First-principles data

crystal  symmetry  system  theory  remark  result  measured
ZnCd₂MgS₄  P3m1  -  MACE-MPA-0+D3(BJ) (machine-learned potential)  -  C44 12.49 GPa  -
InZn4VO7  P63/mmc  -  PBE+U  -  a 3.340 Å; c lattice constant 33.72 Å  -
antiperovskite AlLa₃N  Pm3̄m  under 1 GPa  DFT-PBE  -  electronic density of states near the Fermi level (within about 0.2 eV) 0.529 states/eV per atom  -
AgRb₂Sb  Cmcm  -  DFT-PBEsol  doubtful  harmonic average of the effective mass of holes over crystal directions 2.243 m₀  -
hexagonal ferrous selenide  P6₃/mmc  -  DFT-PBE  doubtful  volume 16.0 Å^3/atom  volume 17.06 Å³/atom (diffraction)
PbSnGe₂  P4̄m2  -  DFT-PBEsol  -  C33 68.44 GPa; C44 30.77 GPa  -
boron nitride (BN)  -  two-dimensional structure, uniaxial strain ε_xx = +2.4%, x ∥ shortest lattice vector  HSEsol  -  calculated band-gap energy 5.78 eV  -
cinnabar-type mercury oxide  -  -1.5% biaxial strain parallel to (0001)  DFT (LDA)  without LO-TO splitting  highest-frequency Γ mode without LO–TO splitting 565 cm⁻¹  -